| Compound | Symmetry | Case | Method | Remark | Result | expt. |
|---|---|---|---|---|---|---|
| ordered In0.5Ga0.5N | P3m1 | - | GW (G₀W₀@PBEsol) | - | calculated direct band gap 1.058 eV | In0.5Ga0.5N (alloy, wurtzite, P63mc): band gap 1.75 eV (film, 295 K, optical absorption) |
| 3R delafossite YCuO2 | - | - | DFT-HSE06 | - | calculated bandgap 3.97 eV | YCuO2 (phase not stated): optical gap 3.5 eV |
| SnGeSiN4 | Imma | - | DFT-r2SCAN | - | conduction-band effective mass 0.33 m0 | - |
| Ca3CoC4 | C2/m | - | DFT-r2SCAN | without LO-TO splitting | ω_max(Γ) 1645 cm-1 | - |
| V2Al | Cmcm | - | PET-OMat-S (machine-learned potential) | - | cell volume per atom 14.0 Å^3/atom | - |
| Gd3RbTl2S6 | C2/m | - | DFT-r2SCAN | - | highest spin magnetic moment among all atomic sites 7.000 μB | - |
| Sr2AsI | R-3m | +1.5% uniaxial strain along [1-100] | DFT-PBEsol | - | cell volume per atom 34.9 Å^3/atom | - |
| InSeI | C2/m | - | r2SCAN+D3(BJ) | - | unit-cell edge length a 15.71 Å; lattice constant b 4.182 Å; unit cell dimension c 7.346 Å; density ρ 5.114 g/cm^3; mean nearest-neighbour distance 2.653 Å; average distance between In and its 4 nearest neighbours 2.662 Å | InSeI (tetragonal, I41/a): density 4.69 g/cm³ (experimental density, not X-ray) |
| ordered Sn0.5Si0.5S2 | I-4 | - | DFT (LDA) | - | lowest q = 0 optical phonon frequency ν_opt (minus sign if imaginary) 90.62 cm-1 | - |
| Ba3SrO4 | Cmmm | - | rigid-ion Morse (force field) | - | cell volume per atom 19.8 Å^3/atom | - |
| B3N2P | Imm2 | -1% biaxial strain in the (100) plane | DFT-PBEsol | without LO-TO splitting | ω_max(Γ) 1020 cm-1 | - |
| Ag2Ga2S3Te | C2 | -0.75% biaxial strain in the (010) plane | OFR2 | - | energy difference ΔE with respect to the unstrained lattice 0.466 meV atom⁻¹; average of the two in-plane principal stresses (tension taken as positive) -0.452 GPa | - |